Computed values

Formula & Space group & System & Functional & Remark & Result & lab value \\
\hline
Nb$_5$Sb$_4$ & I4/m & - & MACE-MPA-0 (machine-learned potential) & - & cell volume per atom 21 Å3/atom & volume 21.02 Å³/atom (diffraction) \\
trilithium antimonide (Li$_3$Sb) & Pm-3m & neutral Li on the Sb site, 32-atom cell, Li-rich & LDA & doubtful: it includes the strain energy of another functional's geometry & formation energy E$_f$ -1.5 eV & - \\